DFT results

r2SCAN+rVV10 gives Hf1 Lu1 O2 P1 (P3m1) a calculated band gap of 1.06 eV.
an optimally tuned hybrid with spin-orbit coupling gives MoO3 (R3c) a calculated band gap of 3.94 eV. As measured, MoO3 (orthorhombic alpha-MoO3, Pnma) has a band gap of 3.2 eV.
DFT-HSE06 gives Hg1 S3 Zn2 (Fdd2) a calculated band gap of 2.11 eV.
DFT-r2SCAN gives BP4O7N3 (Cc) a calculated band gap of 6.36 eV.
HSEsol gives Al4 Sn1 Te4 (Pa-3) a calculated band gap of 1.90 eV.
DD-r2SCANH with spin-orbit coupling predicts that Lu2 O3 (R-3c) has a calculated band gap of 6.90 eV. Experiment gives Lu2 O3 (cubic, Ia-3) a band gap of 5.8 eV.
DFT-HSE06 predicts that antiperovskite Li3HTe has a calculated band gap of 3.62 eV.
DFT-r2SCAN predicts that Ag2 Au3 Cu1 (P4/mmm) has a calculated band gap of 0.00 eV.